Calculated properties

rhombohedral Bi1 La6 S12 (R-3, no. 148) by GGA-PBEsol => V/N 26.6 Å^3/atom
CaMgPb (Pnma) by GGA-PBEsol => V/N 27.2 Å^3/atom
orthorhombic Ir1 Ru5 W2 (Amm2, no. 38) by r²SCAN => V/N 14.1 Å^3/atom
stannite Cu₂ZnSiS₄ by PET-OMAD-S (machine-learned potential) => V/N 17.5 Å^3/atom [experiment: Cu2ZnSiS4 (Pmn21): volume = 18.26 Å³/atom (296 K, diffraction)]
orthorhombic Al2 As3 Ga2 Sb1 (Pmm2, no. 25), biaxial ε∥ = -0.75%, (001) plane by GGA-PBEsol => V/N 24.0 Å^3/atom
K6O2S (P-31m), at 1.5 GPa by DFT-LDA => V/N 26.2 Å^3/atom
Ti2GaSb3 (P-4m2) by PET-OMAD-S (machine-learned potential) => V/N 19.7 Å^3/atom
tetragonal As2 Pb1 Si1 (I-42d, no. 122) by TPSS => V/N 24.8 Å^3/atom
orthorhombic ordered Hg₀.₂₅Mg₀.₇₅Te (Amm2, no. 38), +2% uniaxial deformation along [001] by SevenNet-l3i5+D3(BJ) (machine-learned potential) => V/N 33.7 Å^3/atom
cubic Ti1 V1 (Pm-3m, no. 221) by r²SCAN-L (remark: not the ground state; doubtful) => V/N 15.2 Å^3/atom
monoclinic Ge6 Hf1 Ta1 Ti1 (P2, no. 3), under 4.5 GPa by MACE-MPA-0 (machine-learned potential) => V/N 16.2 Å^3/atom
tetragonal Au3 P1 Y1 (I4mm, no. 107) by GGA-PBEsol => V/N 19.0 Å^3/atom
trigonal Al4 As3 Ga2 N3 (P3m1, no. 156) by vdW-DF2 => V/N 17.8 Å^3/atom
monoclinic As1 Bi1 Lu2 O8 (C2, no. 5), biaxial ε∥ = +1.2%, (001) plane by r²SCAN+rVV10 (remark: doubtful: the cells may differ in a second way, such as a distortion that only some of them made, so their differences needn't come from the stated change) => V/N 12.0 Å^3/atom
La3Y3Zn3Al2Ga (Imm2) by r²SCAN => V/N 25.1 Å^3/atom
hexagonal Ag1 Na1 Se1 (P6₃/mmc, no. 194) by r²SCAN => V/N 22.1 Å^3/atom